At the GGA-PBE level, iridium monosilicide (Pm3̄m) shows an atomic volume of 13.5 Å^3/atom. Experimentally, IrSi (Pnma) has a volume of 13.99 Å³/atom (diffraction).
At the PBE+D3(BJ) level, ordered ZnSe₀.₅Te₀.₅ (P3m1) shows an atomic volume of 25.7 Å^3/atom.
According to PET-OMAD-S (machine-learned potential), matlockite-type SrFBr (P4/nmm) has an atomic volume of 21.2 Å^3/atom.
According to SevenNet-l3i5 (machine-learned potential), SrCaHf₂O₆ (P4/mmm) has an atomic volume of 14.0 Å^3/atom.